Task: estimate the rev-vdW-DF2 result for the band of the symmetric C-H stretch of CH3 bonded to N (2 modes per cell) at the reacting site after the step SiMe3(NMe2) → SiMe3* + NMe2* on bare Si(100), with buckled dimers (p(2×2)) (1.2 nm² cell) (remark: the product may have lower forms).
Answer: mean bond distance of the stretching bonds 1.109 angstrom

Q: What does r²SCAN give for Ge on Y's site next to N on O's site in cubic Y2O3 (space group Ia-3) (charge +4, C1 symmetry, further mode above the host's phonon bands: the 2nd highest of 2, largest on an O with 1 Ge, 3 Y and 2 O as neighbours)?
A: The harm. freq. is 737 cm-1.

Q: What does transition-state theory with Eckart tunneling on ωB97M-V//ωB97X-D3(BJ) give for the gas-phase protolysis Rh(cod)Cp + N2H4 → Rh(NH2NH)(cod) + CpH (cod: 1,5-cyclooctadiene) (remark: this method missed its lab check on rates)?
A: The log10 P_rxn (per collision, T = 100 °C, high-pressure limit) is -24.9, the log10 P_rxn (per collision, T = 200 °C, high-pressure limit) is -20.9, the log10 P_rxn (per collision, T = 300 °C, high-pressure limit) is -18.2 and the log10 P_rxn (per collision, T = 400 °C, high-pressure limit) is -16.3.

Task: estimate the ωB97M-V//ωB97X-D3(BJ) result for the gas-phase dissociation GaMe2(AsH3) → GaMe2 + AsH3 (remark: not checked against measurements).
Answer: bond strength (BDE, 0 K) 0.15 eV

Task: estimate the rev-vdW-DF2 result for hexagonal Cl₃Zr (space group No. 193) (remark: has imaginary modes; open d shells are described poorly without a U).
Answer: mean atomic volume 26.5 Å3/atom
As measured, Cl3Zr (C2/m) has a volume of 40.84 Å³/atom (diffraction).

Task: estimate the HSE06 ΔSCF result for an O atom (bonded to 2 Si at 1.63 to 1.64 Å with an angle of 139°; 2.6 Å from the defect's centre; 1.4 Å into the amorphous Si4O5N2 from the interface) at an O vacancy (charge 0; 1.3 Å into the amorphous Si4O5N2 from the interface) in a stack of Si4O5N2 on Si(001) (remark: atoms' shifts narrowly missed their lab check; one small model of the interface).
Answer: EB − ⟨EB⟩ for O 1s (average taken inside the amorphous Si₄O₅N₂ without the defect) -1.03 eV

Q: What does HSE06 on r2SCAN+rVV10 geometries give for a stack of α-In2Se3-type In2S3 (fourfold side down), α-In2Se3-type In2S3 (fourfold side down) and α-In2Se3-type In2S3 (fourfold side up) (bottom to top) in AbBcA BcCaB CbAaC stacking (sites lettered from the bottom, anions in capitals) (remark: not checked against measurements)?
A: The calculated energy gap is 0.34 eV.

Task: estimate the rev-vdW-DF2 result for BH* dissociation to B* and H* on the Ni(111) surface (remark: not checked against measurements).
Answer: reaction energy at infinite separation of the adsorbed species 0.35 eV

Q: What does HSE give for a P_O center in α-quartz O₂Si (charge +1, spin 1, about C1 symmetry, nucleus: O with 2 Si at 1.62 to 1.63 Å, 2.87 Å from the atom with the most spin) (remark: the ground state is unsure)?
A: The oxygen-17 hyperfine interaction tensor eigenvalue closest to zero is -12.8 MHz, the intermediate-magnitude principal value of the ¹⁷O hyperfine tensor is -12.9 MHz, the oxygen-17 hyperfine interaction tensor eigenvalue farthest from zero is -24.9 MHz and the core contribution to the ¹⁷O Fermi contact term is 2.86 MHz.

Task: estimate the ωB97M-V//ωB97X-D3(BJ) result for the gas-phase dissociative electron attachment e⁻ + TiCp(NH2)3 → Ti(NH2)3 + Cp⁻ (remark: not checked against measurements).
Answer: thermodynamic threshold energy at 0 K 1.37 eV

Q: What does r2SCAN ΔSCF on r2SCAN+rVV10 geometries give for a Cl atom (in ClSi; bonded to Si, and to Hf of the surface) of reacted SiCl2 (split into ClSi (on Hf and O) and Cl (on Hf)) on monoclinic HfO₂(-111) hydroxylated to 2.3 bridged and 2.3 terminal OH groups/nm² (adsorbed at a surface density of 0.76 × 10¹⁴ per cm²) (remark: not checked against measurements; other products may be lower)?
A: The ΔBE(Cl 2p3/2) vs. Cl bonded to Si in SiCl₂(g) is -1.85 eV, the Cl 2p3/2 initial-state shift vs. Si-bound Cl in SiCl₂(g) is -0.42 eV and the final-state contribution to the Cl 2p3/2 core-level shift relative to Cl bonded to Si in gas-phase SiCl₂ is -1.43 eV.

Task: estimate the ωB97M-V//ωB97X-D3(BJ) result for the gas-phase dissociation FeF2(CO)3 → FeF(CO)3 + F (remark: not checked against measurements; a ground state's spin is unsure).
Answer: bond strength (BDE, 0 K) 4.23 eV